First-principles data

When ordered HgS0.5Se0.5 (P3m1) is calculated with Stillinger-Weber (force field), the atomic volume is 26.6 Å3/atom.
We ran DFT-PBE on β-LiPb and found that its atomic volume is 22.6 Å3/atom. Experiment gives LiPb (Pm-3m) a volume of 21.84 Å³/atom (diffraction).
When Cu2InAlO4 (P-3m1) is calculated with DFT-PBE, the E_f is -1.51 eV/atom.
When MgPb2SSe2 (P-3m1) is calculated with DFT-PBE, the elastic constant C13 is 38.84 GPa, the elastic constant C33 is 86.09 GPa, the elastic constant C44 is 35.94 GPa, the ν (Hill average) is 0.279, the longitudinal sound speed in the polycrystalline material is 3.667 km/s and the isotropic aggregate V_S is 2.030 km/s.